DFT results

With SCAN, we obtain for Pb2TiNbO6 [P4/mmm] a density of states within about 0.2 eV of the Fermi level of 0.251 states/eV per atom.

Measurements on Si0.5Ge0.5 (diamond-type random alloy, Fd-3m) find a highest zone-centre phonon of 490 cm⁻¹ (film, 300 K, Raman scattering). Calculations on ordered Si₀.₅Ge₀.₅ [#186] (-4.5% biaxial strain in the (0001) plane) with r2SCAN (remark: without LO-TO splitting) yield a top optical phonon of 538 cm⁻¹.